Computed values

GW (G0W0 from PBE) run on CaMgS2 in R-3m finished: calculated minimum direct energy gap = 5.165 eV
optB88-vdW run on diamond cubic silicon finished: calculated energy band gap = 0.81 eV; vs experiment: band gap 1.11 eV (300 K)
PBE run on zinc-blende cadmium sulphide finished: mean atomic volume = 26.1 Å³ per atom; vs experiment: volume 24.81 Å³/atom (diffraction)
PBEsol run on ScTaO4 in Pc, at 3 GPa finished: lowest optical phonon frequency at Γ (imaginary shown as negative) = 134.2 1/cm, relative permittivity ε_r (electronic contribution, averaged over directions) = 5.649, mean long-wavelength refractive index = 2.377
PBEsol run on Al4As3 in R-3m finished: ρ = 4.239 g/cm^3, mean nearest-neighbor separation = 2.585 angstrom, lattice parameter a = 3.740 angstrom, c-axis lattice parameter = 32.27 angstrom, mean first-shell distance ⟨R⟩ for the Al site = 2.613 angstrom
r2SCAN run on CdCo4O5 in I-4m2 finished: density of electronic states g(E) within roughly 0.2 eV on either side of the Fermi level = 0.236 states/eV per atom, degree of spin polarisation around E_F = -84.82 %, highest spin magnetic moment among all atomic sites = 2.632 μ_B
PBEsol run on Cu6ZnGe in P-6m2, -1.6% isotropic strain within the (0001) plane finished: mean atomic volume = 11.8 Å³ per atom
GW (G0W0 from PBE) run on WMoS3Te in P3m1 finished: calculated energy band gap = 0.97 eV
PBE0 run on SnSSe in C2/m finished: calculated energy band gap = 2.01 eV; vs experiment: SnSSe (alloy, P-3m1): band gap 1.59 eV (nanostructure, diffuse reflectance)
HSEsol run on PbSe (lead(II) selenide) in Cmcm, cell parameters taken from PbS (remark: doubtful) finished: calculated minimum direct energy gap = 1.097 eV; vs experiment: unstrained PbSe (rocksalt, Fm-3m): smallest direct gap 0.29 eV (300 K)
PBE+D3(BJ) run on VMoSe3S in P3m1 finished: lattice parameter a = 3.245 angstrom, c-axis lattice parameter = 12.38 angstrom, ρ = 6.117 g/cm^3, mean nearest-neighbor separation = 2.459 angstrom, d_min(V–first shell) = 2.466 angstrom, d_max from V to its first coordination shell = 2.470 angstrom
rev-vdW-DF2 run on SnGeSSe in Pm finished: calculated energy band gap = 0.56 eV
LDA run on HfTiV2O8 in Imm2, +0.8% isotropic strain within the (001) plane finished: magnetization M = 0.17 μ_B/atom
r2SCAN run on AgCu2Ga in P4/mmm, +1% biaxial strain in the (001) plane finished: density of electronic states g(E) within roughly 0.2 eV on either side of the Fermi level = 0.254 states/eV per atom, ⟨v_F⟩ = 11.05 10⁵ m/s, half-trace of the in-plane stress tensor (compression negative) = 0.814 GPa
PBE run on C54 TiSi2 in Fddd, +1.2% biaxial strain in the (001) plane finished: mean atomic volume = 14.5 Å³ per atom; vs experiment: unstrained TiSi2 (Fddd): volume 14.14 Å³/atom (diffraction)
PBE run on Ba2MnNiO6 in P4/mmm finished: calculated energy band gap = 0.00 eV
SCAN run on GaBP2 in R3m finished: harmonic mean of the directional hole effective masses = 0.262 m_0
HSE06@PBE run on Hf3GeO8 in P-4m2, cell parameters taken from Hf3ZrO8 finished: calculated minimum direct energy gap = 2.176 eV
PBEsol run on Ba2LaCu2BiO7 in Pmm2 finished: mean atomic volume = 14.8 Å³ per atom
PBE run on YSc4N5 in Immm, -3% isotropic strain within the (100) plane finished: mean atomic volume = 11.7 Å³ per atom
PBE run on Ir3Ag in Cmmm, cell parameters taken from Pt3Ag finished: density of electronic states g(E) within roughly 0.2 eV on either side of the Fermi level = 1.631 states/eV per atom, ⟨v_F⟩ = 3.095 10⁵ m/s
TPSS run on wurtzite indium(III) nitride in P6_3mc, +1.5% isotropic strain within the (0001) plane finished: lowest optical phonon frequency at Γ (imaginary shown as negative) = 84.23 1/cm
PBEsol run on ZrTaAlC in P-3m1, on the lattice of TiTaAlC finished: density of electronic states g(E) within roughly 0.2 eV on either side of the Fermi level = 0.350 states/eV per atom
PBEsol run on TaMn2B6 in P6/mmm, cell parameters taken from TaMo2B6 finished: density of electronic states g(E) within roughly 0.2 eV on either side of the Fermi level = 0.437 states/eV per atom, degree of spin polarisation around E_F = 5.55 %, highest spin magnetic moment among all atomic sites = 2.355 μ_B
PBE run on ScNi6Al6 in Immm finished: magnetization M = 0.00 μ_B/atom
rVV10 run on Pb6C5Ge in P3m1 finished: ΔE_f = 1.29 eV atom⁻¹
PET-OMat-S (machine-learned potential) run on Nb4FeS8 in F-43m finished: bulk modulus K = 80 GPa
HSE06 run on MnIn2O4 in Fd-3m, +1.5% biaxial strain in (001), no Poisson relaxation finished: calculated minimum direct energy gap = 2.086 eV, highest spin magnetic moment among all atomic sites = 4.195 μ_B
PET-OMat-S (machine-learned potential) run on WSi in Cmmm finished: ΔE_f = 0.19 eV atom⁻¹
PBEsol run on Ge2Si in P3m1 finished: θ_D from the mean sound velocity = 406.9 K
PBE run on ErCr2Ga3 in Cmcm finished: ΔE_f = -0.10 eV atom⁻¹
PBE0@PBE run on CaHBr (calcium hydride bromide) in P6_3/mmc finished: calculated energy band gap = 5.21 eV